Computed values

[r2SCAN meta-GGA] CsRbBr2F2 in I4mm, at 3 GPa: average volume per atom = 25.9 A^3/atom
[PET-OMAD-S (machine-learned potential)] In₃AlZn₂Zr₆ in I4mm: average volume per atom = 19.6 A^3/atom
[SevenNet-l3i5 (machine-learned potential)] MoVNb₂C₄ in R3m: average volume per atom = 10.6 A^3/atom
[PET-OMat-S (machine-learned potential)] Gd2MnFe2 in Immm: average volume per atom = 18.6 A^3/atom
[PET-MAD-S 1.6 (machine-learned potential)] Ti₂ScN in Cmmm: average volume per atom = 15.0 A^3/atom
[DFT (PBEsol)] gamma-triphosphorus pentanitride in Imm2: average volume per atom = 9.3 A^3/atom [observed: volume = 9.25 Å³/atom (diffraction)]
[r²SCAN+SOC] V₃HfP₂ in I4mm: average volume per atom = 13.9 A^3/atom
[r2SCAN meta-GGA] ZrCo3Al2 in P4/mmm: average volume per atom = 12.7 A^3/atom
[PET-OMAD-S (machine-learned potential)] Zr₃C₂ in R3̄c: average volume per atom = 15.1 A^3/atom
[PET-OMAD-S (machine-learned potential)] Sn₂PbZnP₃Sb in P1: average volume per atom = 26.6 A^3/atom
[r²SCAN+rVV10] Sn₂TiHf in P4/mmm: average volume per atom = 20.4 A^3/atom
[DFT (PBEsol)] antifluorite Mg2Ge in Fm-3m: average volume per atom = 21.4 A^3/atom
[DFT-LDA] In₂ZnLa₃ in P4/mmm, +0.75% biaxial strain in the (001) plane: average volume per atom = 27.2 A^3/atom
[optB88-vdW] Mg₂Si₃ in Pnnm: average volume per atom = 19.6 A^3/atom
[r2SCAN meta-GGA] Al₄GaP₅ in I4̄m2: average volume per atom = 20.5 A^3/atom
[r²SCAN+SOC] YCoAl2 in Cmcm, +1% uniaxial strain along [100]: average volume per atom = 17.7 A^3/atom
[DFT-LDA] GaZn₂CaSi in I4̄m2: average volume per atom = 17.2 A^3/atom
[DFT-LDA] AgPdPtSi in P4mm: average volume per atom = 14.3 A^3/atom
[PET-MAD-S 1.6 (machine-learned potential)] AlTa₄Ge in I422: average volume per atom = 16.8 A^3/atom
[r2SCAN meta-GGA] GaY₄N₅ in Immm: average volume per atom = 13.7 A^3/atom
[DFT (PBEsol)] BNbO₄ in F4̄3m, +2% biaxial strain in the (001) plane: average volume per atom = 18.5 A^3/atom [observed: unstrained BNbO4 (I41/amd): volume = 8.81 Å³/atom (diffraction)]
[Stillinger-Weber (force field)] HgZn₃S₃Se in Amm2: average volume per atom = 21.9 A^3/atom
[PET-MAD-S 1.6 (machine-learned potential)] BeO (beryllium oxide) in P4₂/mnm: average volume per atom = 7.1 A^3/atom [observed: volume = 6.97 Å³/atom (diffraction)]
[HSE06 hybrid DFT] LaSiAl3 in I4mm: average volume per atom = 20.1 A^3/atom
[SevenNet-0 (machine-learned potential)] Al₆Ga₂Co in P6̄2m (remark: doubtful: it relaxed to a cell whose proportions differ from the given one's by over 8%): average volume per atom = 16.7 A^3/atom
[r2SCAN meta-GGA] SrHfPt2 in P4/mmm: average volume per atom = 21.4 A^3/atom
[HSE06 hybrid DFT] Cd₂RaSb₂ in P3̄m1: average volume per atom = 34.0 A^3/atom
[r2SCAN meta-GGA] PbNb₅ in Cmmm: average volume per atom = 18.9 A^3/atom
[PET-OMat-S (machine-learned potential)] Sc₂RbCl₇ in Cmmm, -3% biaxial strain in the (001) plane: average volume per atom = 25.7 A^3/atom
[OFR2] LuTi2Al2Ga2 in Imm2: average volume per atom = 17.1 A^3/atom
[DFT-LDA] VNbMoP3 in R3, +1.6% biaxial strain in the (0001) plane: average volume per atom = 14.4 A^3/atom
[r2SCAN meta-GGA] AlZnRh₂ in Fm3̄m, +2% uniaxial strain along [001]: average volume per atom = 13.3 A^3/atom